Simulation summary

At the rMS-RPBEl level, FO₂Sb [Cc] shows a theoretical direct gap E_g,dir of 1.610 eV.
According to LC-ωPBE, α-AgAlO₂ ((101̄0) in-plane biaxial strain of +1.5%) has a theoretical energy gap of 8.12 eV. Experimentally, unstrained AgAlO2 (R-3m) has an optical gap of 3.6 eV (powder, diffuse reflectance).
According to DFT (PBEsol), AgCuO₂ [Pmmm] has a mean atomic volume of 12.5 Å3/atom. In experiments on AgCuO2 (R-3m), the volume is 12.39 Å³/atom (diffraction).
At the DFT (PBEsol) level, Mo₃Nb₂Ti [Amm2] shows a K_0 of 212 GPa.
According to DFT (PBEsol), CdGe₆W₃Zn₂ [Fmmm] (remark: without LO-TO splitting) has a maximum zone-center phonon frequency (no LO-TO splitting) of 232 cm-1.
At the DFT (PBEsol) level, AgPS [Pnma] shows a θ_D from the mean sound velocity of 258.5 K.
At the PET-OMat-S (machine-learned potential) level, Ni3Sb [I4/mmm] shows a wavenumber of the lowest-lying optical phonon at the Brillouin zone centre (negative if imaginary) of 137.9 cm-1.
At the DFT (PBEsol) level, Ca₃Cu₂P₄Zn₂ [P3̄m1] (-4.5% uniaxial strain parallel to [0001]) shows a wavenumber of the lowest-lying optical phonon at the Brillouin zone centre (negative if imaginary) of 60.79 cm-1.
At the EAM (force field) level, Ag₂Al₇ [P3̄1m] shows an elastic stiffness coefficient c44 of 25.14 GPa, an isotropic Poisson ratio (VRH) of 0.367, a polycrystalline longitudinal sound velocity of 5.410 km/s, a transverse sound velocity v_t of the polycrystalline aggregate of 2.477 km/s and a θ_D from the mean sound velocity of 325.4 K.
At the r2SCAN meta-GGA level, CuPdTa [P6̄m2] shows a near-Fermi-level density of states (DOS, window half-width ≈ 0.2 eV) of 0.684 states/eV per atom, an average electron speed at the Fermi level of 4.834 10⁵ m/s, an unscreened plasma energy averaged over polarisation directions of 5.950 eV, an intraband plasma energy for polarisation parallel to the basal plane of 5.523 eV, an ω_p ∥ c of 6.724 eV and a directionally averaged resistivity–mean free path product of 8.134 10⁻¹⁶ Ω m².
At the HSE06 hybrid DFT level, L12 Rh₃Ti (-1.5% uniaxial strain parallel to [111]) shows a theoretical energy gap of 0.00 eV. As measured, unstrained Rh3Ti (Pm-3m) has a band gap of 0 eV (a metal, no gap).
At the r2SCAN meta-GGA level, Ta8CoSi3 [P422] shows a formation enthalpy of -0.53 eV atom⁻¹.